DFT results

Compound, Space group, System, Functional, Remark, Magnetic moment [Bohr magnetons per atom], lab value
Au3Ni4 intermetallic, C2/m, same cell size and shape as Rh3Ni4, GGA-PBEsol, -, 0.18, -
hafnium vanadium platinum selenide (HfVPt2Se8), P2/m, alternating spin-up and spin-down (001) planes, rVV10, -, 0.00, -
Co5CuTi6 intermetallic, Cmmm, (100) plane strained biaxially by -2%, r²SCAN, -, 0.31, -
plutonium selenide (PuSe2), P4/nmm, (001) plane strained biaxially by +1.5%, optB86b-vdW, -, 1.63, -
barium gadolinium sulfide (BaGd2S3), C2/m, same cell size and shape as BaGd2Se3, GGA-PBEsol, -, 0.00, -
Mn2FeCoNi2 intermetallic, P3m1, +3% [11-20]/[1-100] shear strain, r²SCAN, -, 2.25, -
Fe6Co intermetallic, R-3m, -, r²SCAN, -, 2.52, -
Ta2Pt9Ni, P4/mmm, -, HISS, -, 0.13, -
ordered Mn2FeAl0.5Ga0.5, Pmmm, -, r²SCAN, -, 1.77, -
Sn2VS3Te3, P3m1, -, LDA, -, 0.14, -
Cr2AgS4, Fd-3m, spins up-up-down-down, LDA, -, 0.00, -
GdCoPb5 intermetallic, P4/mmm, (001) plane strained biaxially by -1%, r²SCAN, -, 1.19, -
CrTi2HfC2N2, Cm, "Cm-ordered, unlike-pair fraction 54%", GGA-PBEsol, -, 0.21, -
yttrium cobalt nickel silicide (Y2CoNi4Si3), P-4m2, pressurized to 2 GPa, TASK, -, 0.26, -
Fe2Co4AlZn intermetallic, P4/nmm, -, r²SCAN, -, 1.30, -
FeNi2 intermetallic, Pnma, -, LDA, -, 1.30, "FeNi2 (alloy, Fm-3m): saturation moment per atom 1.444 μB (2 K, SQUID)"
CoPt12Li3 intermetallic, P4/mmm, -, GGA-PBEsol, -, 0.17, -
rubidium iron fluoride (RbFeF6), R-3m, FM configuration, r²SCAN, -, 0.38, -
uranium silver silicide (UAg2Si2), P4/nmm, -, mBEEF, -, 0.55, -
EuHgPb intermetallic, P6_3mc, -, HISS, -, 2.34, -
dhcp Co, P63/mmc, -, GGA-PBEsol, -, 1.59, Co (hexagonal): saturation moment per atom 1.715 μB (saturation moment at 0 K)
Fe3Pt12Al, P4/mmm, -, OFR2, not the ground state, 0.81, -
chromium cobalt palladium nitride (CrCo2PdN), P4/mmm, +2.4% axial strain along [001] at fixed cross-section, GGA-PBEsol, doubtful: two programs disagree under PBEsol, 0.89, -
MgVRh4Ga2, P4/mmm, -, BEEF-vdW, -, 0.11, -
MgMnF6, P312, -, WC, -, 0.38, -
tantalum iron germanide (Ta4Fe5Ge), P4/mmm, same cell size and shape as V4Fe5Ge, TPSS, -, 0.37, -
RuIrCo intermetallic, P3m1, pressurized to 12 GPa, BEEF-vdW, -, 0.56, -
MnCo2Tl3 intermetallic, P4/mmm, -, vdW-DF-cx, -, 0.78, -
ruthenium titanium oxide (RuTi2O6), P312, (0001) plane strained biaxially by +1.5%, HSE03, -, 0.22, -
FePt3 intermetallic, I4/mmm, "biaxially strained by +1.5% in the (001) plane, cell otherwise fixed", HSE, -, 1.20, "unstrained FePt3 (disordered, Fm-3m): saturation moment per atom 1 μB (disordered by plastic deformation, 24.9 at.% Fe)"
Magnéli phase V9O17, -, (001) plane strained biaxially by -0.75%, r²SCAN, -, 0.42, -
calcium manganese antimonide (CaMn2Sb2), P-3m1, (0001) plane strained biaxially by +3%, LDA, not the ground state, 1.51, -